DFT results

With DFT-PBEsol, we obtain for layered LiCoO2 [R-3m] (remark: doubtful) a calculated band-gap energy of 1.0 eV.
With DFT-PBE, we obtain for CuAu-type LiBi (at 1 GPa) a lowest zone-center optical phonon frequency (negative if imaginary) of 192.8 cm-1.
With DFT-PBE, we obtain for ordered LiTa₀.₅Nb₀.₅O₃ [R3̄, #148] a cell volume per atom of 11 Å3/atom.
With DFT-PBEsol, we obtain for wurtzite MgTe (remark: without LO-TO splitting) a highest Γ-point phonon frequency of 262 cm-1.
Calculations on rock-salt ZrSe [Fm3̄m, #225] with DFT-PBEsol yield a calculated band-gap energy of 0.0 eV.
With DFT-PBE, we obtain for PtPdSi (platinum palladium silicide) [P6₃/mmc, #194] a cell volume per atom of 15 Å3/atom.
Calculations on the Ta-W-Mo compound Ta₃WMo₂ [Amm2, #38] with DFT-PBEsol yield a cell volume per atom of 16 Å3/atom.
With PET-MAD-S 1.6 (machine-learned potential), we obtain for Y₂GaSn₂As (yttrium gallium tin arsenide) [Amm2, #38] (remark: doubtful: it relaxed to a cell whose proportions differ from the given one's by over 8%) a cell volume per atom of 24 Å3/atom.
Calculations on Al4Sb3P [P-43m] with DFT (r2SCAN) yield a Hill shear modulus of 35.57 GPa, a Young's modulus (Voigt–Reuss–Hill average) of 89.70 GPa, a C11 of 95.96 GPa, a C12 of 45.80 GPa and a C44 of 44.96 GPa.
Calculations on TiSnSe4 [P3m1] (+1.5% uniaxial strain along [0001]) with B3PW91 (remark: doubtful: the step to a band edge, which was taken from another method's bands, may not hold here) yield a calculated band-gap energy of 0.9 eV.
With DFT-PBE, we obtain for AuBiTe₄ (gold bismuth telluride) [P2/m, #10] a density of states within about 0.2 eV of the Fermi energy of 0.379 states/eV per atom.
With r²SCAN+rVV10, we obtain for Ca₂SrP₂O₈ [R3̄m, #166] (+3.6% uniaxial strain along [0001]) a calculated band-gap energy of 6.1 eV.
Calculations on SiO₂ [Pna2₁, #33] (-2.25% uniaxial strain along [001]) with PET-MAD-S 1.6 (machine-learned potential) yield a cell volume per atom of 14 Å3/atom. In experiments on unstrained SiO2 (P3221), the volume is 13.03 Å³/atom (diffraction).
Calculations on ordered In₀.₂₅Ga₀.₃₇₅Al₀.₃₇₅N [Pm, #6] (-1% biaxial strain in the (100) plane) with PET-OMAD-S (machine-learned potential) yield an energy difference ΔE with respect to the unstrained lattice of 2.211 meV/atom and a direction-averaged in-plane stress σ_ip (positive for tension) of -2.942 GPa.
With MACE-MPA-0 (machine-learned potential), we obtain for Ba2ZrSnO6 [P4/mmm] (+1% uniaxial strain along [110]) a cell volume per atom of 15 Å3/atom.
Calculations on Sr₂Lu₂MnO₆ (strontium lutetium manganese oxide) [Cmce, #64] with PBE+U yield a largest on-site spin moment of 4.300 Bohr magnetons.